Simulation summary

We ran MACE-MPA-0+D3(BJ) (machine-learned potential) on CuC4N2H4Cl2 [C2/m] (at 6 GPa) and found that its volume is 10.0 Å³/atom. When CuC4N2H4Cl2 (C2/m) at ambient pressure is measured, the volume is 11.66 Å³/atom (293 K, diffraction).
We ran PET-OMat-S (machine-learned potential) on Sn4Cd2SeTe5 [P3m1] (remark: without LO-TO splitting) and found that its highest zone-center phonon is 129 cm-1.
When orthorhombic ordered Ta0.5Nb0.5MoP2 [Amm2] is calculated with DFT-HSE06, the volume is 14.8 Å³/atom.
When tetragonal GeO4Ti [I-4m2] (on the lattice of TiSnO4) is calculated with r2SCAN+D3(BJ)-ATM (remark: without LO-TO splitting), the highest zone-center phonon is 626 cm-1.
We ran DFT-r2SCAN on orthorhombic GePbSSe2Sn [Amm2] and found that its density is 6.150 g/cm³, its mean distance to the nearest neighbour is 2.700 Å, its lattice constant a is 5.946 Å, its lattice constant b is 5.922 Å, its lattice constant c is 18.05 Å and its mean distance from Pb to its 6 nearest neighbours is 3.004 Å.
When monoclinic AlIn2N4Y [Pm] is calculated with PET-OMAD-S (machine-learned potential), the formation energy is -0.72 eV/atom.
When tetragonal AlAs2B [P-4m2] is calculated with DFT-HSE06 (remark: without LO-TO splitting), the highest zone-center phonon is 643 cm-1.
When monoclinic CuGa3In2O6 [C2/m] (+1.5% biaxial strain in the (001) plane) is calculated with DFT-HSE06, the volume is 12.5 Å³/atom.
When orthorhombic barium diazide (BaN6) [Fddd] is calculated with DFT-PBEsol, the lowest optical phonon at the zone centre (negative if imaginary) is 50.99 cm⁻¹, the mean electronic relative permittivity is 3.067 and the long-wavelength refractive index (mean over directions) is 1.751.
When Al2Ge [P63/mmc] is calculated with rVV10 (remark: without LO-TO splitting), the highest zone-center phonon is 383 cm-1.
When BaMn2Sb2 [Fmmm] is calculated with DFT-HSE06, the magnetic moment is 1.86 μB/atom.
We ran GAM on rhombohedral Pb4S4SeSn [R-3m] (+2% biaxial strain in the (0001) plane) and found that its volume is 29.8 Å³/atom.